First-principles data

Compound  Space group  System  Theory  Remark  Result  measured
Ba2AgCu  R3m  -  TPSS  doubtful: it includes the strain energy of another functional's geometry  ΔE_f -0.09 eV per atom  -
InGaPAs  Pmm2  -  DD-RSH-CAM  -  computed E_g^dir 1.057 eV  -
MgTe  F-43m  -  PET-MAD-S 1.6+D3(BJ) (machine-learned potential)  -  volume per atom 33.1 Å^3/atom  MgTe (P63mc): volume = 33.00 Å³/atom (diffraction)
BaPdAlGa  R3m  -  PET-MAD-S 1.6 (machine-learned potential)  -  frequency of the lowest Γ-point optical mode (negative values denote imaginary frequencies) 67.96 1/cm  -
In2AsP  P4/mmm  -  r2SCAN+D4  -  density of electronic states g(E) within roughly 0.4 eV on either side of the Fermi level 0.482 states/eV per atom; ΔH_mix relative to InP (Fm-3m) and InAs (Fm-3m) 11.52 meV/atom  -
AuAlI4  I-4  -  r2SCAN+D3(BJ)  -  ΔE_f -0.74 eV per atom  -
AgHgInSe3  Cm  -  AK13  -  CBM effective mass 0.10 m0  -
BaSrZn2Si2  P-3m1  -  PET-OMat-S (machine-learned potential)  -  ΔE_f -0.40 eV per atom  -
TiPtS2Se2  P-3m1  at 6 GPa  r2SCAN+D3(BJ)  -  lattice parameter along the a axis 3.492 angstrom; c 10.28 angstrom; density 7.111 g/cm^3; mean nearest-neighbour (NN) spacing 2.440 angstrom; shortest center-to-vertex distance in the Se coordination polyhedron 2.518 angstrom; distance from selenium to the furthest atom in its first coordination sphere 2.518 angstrom  -
LiLuAg  P-62m  -  DFT (PBEsol)  -  computed bandgap 0.00 eV  -
Sn5C4Ge  I-4m2  -  r2SCAN meta-GGA  -  density 6.515 g/cm^3; mean nearest-neighbour (NN) spacing 2.252 angstrom; lattice parameter along the a axis 3.713 angstrom; c 26.41 angstrom; mean distance between the Sn site and its first-shell neighbors 2.223 angstrom  -
PbCr2O6  P-31m  -  SevenNet-l3i5 (machine-learned potential)  doubtful: it relaxed to a cell whose proportions differ from the given one's by over 8%  volume per atom 11.5 Å^3/atom  -